Computed values

According to vdW-DF2, zincblende cadmium sulphide has an E_form of -0.71 eV/atom. When CdS (F-43m) is measured, the formation enthalpy is -148 kJ/mol (give or take 0.022, at 298 K, by oxide melt solution calorimetry).

At the BEEF-vdW level, monoclinic dithallium tritelluride in Cc, monoclinic shows an atomic volume of 39.0 Å³ per atom. When it is measured, the volume is 32.91 Å³/atom (diffraction).